Calculated properties

HZO (No. 7) was studied in DFT (PBEsol), where its formation enthalpy equals -3.63 eV atom⁻¹.

Within DFT (PBEsol), TiSiC2 (No. 186) (remark: without LO-TO splitting) is found to have a highest Γ-point phonon frequency of 793 cm^-1.

CaAu2O4 (I41/a) was studied in DFT (PBEsol), where its density equals 9.210 g/cm³, its mean NN distance equals 2.064 Å, its lattice parameter along the a axis equals 5.983 Å, its c equals 10.04 Å and its mean bond length at the Ca site for 8-fold coordination equals 2.488 Å. As measured, it has a = 5.987, c = 10.043 Å (single crystal, single-crystal structure refinement).

Zn2Ge2AsP3 (No. 5) was studied in PET-OMat-S (machine-learned potential), where its S-wave velocity of the polycrystalline material equals 3.260 km s⁻¹ and its elastic-constant Debye temperature TD equals 388.4 K.

CdZn4Se5 (11-20) (No. 160) (6.2 Å thick layer) was studied in r2SCAN meta-GGA (remark: doubtful: it includes the strain energy of another functional's geometry), where its specific surface energy equals 0.41 J/m^2.

Within r2SCAN+rVV10, a sheet of GaS (P-6m2) (2 layers) is found to have a computed bandgap of 2.36 eV. Experimentally, GaS (beta-GaS, hexagonal layered, P63/mmc) has a band gap of 2.44 eV (few layers, 10.3 nm, spectroscopic imaging ellipsometry).

Within DFT (PBE), CsMn2P2 (101) (No. 139) (3.7 Å thick layer) (remark: doubtful) is found to have a D(E) averaged from about 0.2 eV below to about 0.2 eV above EF of 0.291 states/eV per atom and a spin polarization P close to the Fermi level of -37.34 %.

Within r2SCAN meta-GGA, vanadium substituting for Ta (site 1 of 2) in TaNbC2 (No. 187) (substituted fraction x = 1/9) is found to have a substitution energy of 0.41 eV.